With r²SCAN, we obtain for a Sn dopant on a Li site in lithium oxide (space group Fm-3m, no. 225) (1 out of 16) a substitution energy of 6.23 eV.

With r2SCAN+D3(BJ)-ATM, we obtain for a neutral Ra antisite on the Cd site in RaCdSbF (space group P4/nmm, no. 129) (32-site supercell, all Δμ = 0 relative to the elemental phases) (remark: doubtful) a defect formation energy of 0.96 eV.

Calculations on Au2CuGa2 (space group Fmm2, no. 42) with BEEF-vdW yield a density of states within about 0.4 eV of the Fermi level of 0.301 states/eV per atom.

Calculations on the (10-10) surface of MnHfF6 (space group R-3) (6.7 Å film) with PBEsol+U yield an ionization energy of 7.83 eV.

Calculations on a neutral vacant W site (next to 2 Mo, 4 Ta and 2 W) in Ta2W3Mo2 (space group C2/m, no. 12) (28-site supercell, all Δμ = 0 relative to the elemental phases) with MS-B86bl (remark: doubtful: it includes the strain energy of another functional's geometry) yield a defect formation energy of 3.83 eV.

With r2SCAN+SOC, we obtain for a La dopant on a Ba site in BaYIn2 (space group P4/mmm, no. 123) (1 out of 8) a substitution energy of 0.14 eV.

As measured, Zn3BPO7 (Cm) has a volume of 10.90 Å³/atom (diffraction). Calculations on Zn3BPO7 (space group Cm, no. 8) with GGA-PBEsol yield a volume of 11.0 Å³/atom.

Calculations on a S dopant on a F site in Ag2H2OFI (space group P21, no. 4) (1 out of 4) with BLYP+D3(BJ) yield a net spin moment of the cell of 1 μB and a largest spin moment on one atom of 0.447 μB.

With SevenNet-0 (machine-learned potential), we obtain for a neutral vacant Te site in Ge6SSe4Te (space group P3m1, no. 156) (48-site supercell, all Δμ = 0 relative to the elemental phases) a defect formation energy of 0.70 eV.

Experiment gives bulk ZnP2 (P43212) a band gap of 2.1 eV (single crystal, indirect gap). Calculations on the zinc diphosphide (100) surface (space group Pna21, no. 33) (slab thickness = 13.8 Å) with WC yield a calculated band gap of 1.44 eV.

With optB88-vdW, we obtain for Na substituting for Pb (next to 6 Te) in Pb7S2Te5 (space group P-1) (1 in 14) (remark: doubtful: it includes the strain energy of another functional's geometry) a substitution energy of -0.41 eV.

Calculations on the (110) surface of La3Cu2Zn (space group P4/mmm) (5.1 Å film) with vdW-DF3-opt2 (remark: doubtful) yield a density of states within about 0.2 eV of the Fermi level of 1.462 states/eV per atom.

Calculations on Cs2K2ZnSb2 (space group R-3m) with HSE yield a calculated widest gap near the Fermi level of 1.476 eV and a calculated gap between filled and empty levels of 1.476 eV.

With LDA, we obtain for the (100) surface of In4GaAs2Sb3 (space group Imm2) (4.4 Å film) (remark: doubtful: it includes the strain energy of another functional's geometry) a surface energy of 0.47 J/m2.

Calculations on the Y5Ir4In (110) surface (space group P4/mmm, no. 123) (slab thickness = 4.7 Å) with rev-vdW-DF2 yield a calculated band gap of 0.00 eV.

Calculations on MnCo2 (space group Cmcm, no. 63) with GGA-PBEsol yield a density of states within about 0.2 eV of the Fermi level of 1.173 states/eV per atom, a shear modulus (Hill average) of 165.4 GPa, a Young's modulus (Hill average) of 420.5 GPa, a Poisson's ratio (Hill average) of 0.271, a longitudinal speed of sound in a polycrystal of 7.399 km/s and a transverse speed of sound in a polycrystal of 4.147 km/s.

With r²SCAN, we obtain for the W3Mo2 (010) surface (space group Fmmm, no. 69) (slab thickness = 6.7 Å) a work function of 4.85 eV.

With r²SCAN, we obtain for the HfTa2Nb2C5 (001) surface (space group C2/m, no. 12) (slab thickness = 10.0 Å) a surface energy of 2.64 J/m2.

Calculations on a neutral Ag-on-Na antisite in NaAg3S2 (space group Fd-3m) (24-atom cell) with r²SCAN yield a mean outward shift of the defect site's first shell of neighbours of -0.002 Å and a largest shift of a host atom of 0.059 Å.

Calculations on Sr6SiSn2 (space group P-62m, no. 189) with GGA-PBEsol (remark: without LO-TO splitting) yield a top optical phonon of 202 cm-1.

With rev-vdW-DF2, we obtain for Ag2SnSb (space group P21/m) a density of states within about 0.4 eV of the Fermi level of 0.374 states/eV per atom.

With rVV10, we obtain for a sheet of GeTiSe3 (space group R-3, no. 148) (layer count 1) a calculated band gap of 0.00 eV.

With r2SCAN+rVV10, we obtain for an Ag dopant on a Zn site in Cu2ZnGeTe4 (space group I-4, no. 82) (1 out of 5) a substitution energy of 0.95 eV.

With HSE06+D3, we obtain for a sheet of H2P2ZrO6 (space group P-3, no. 147) (layer count 1) a calculated band gap of 6.31 eV.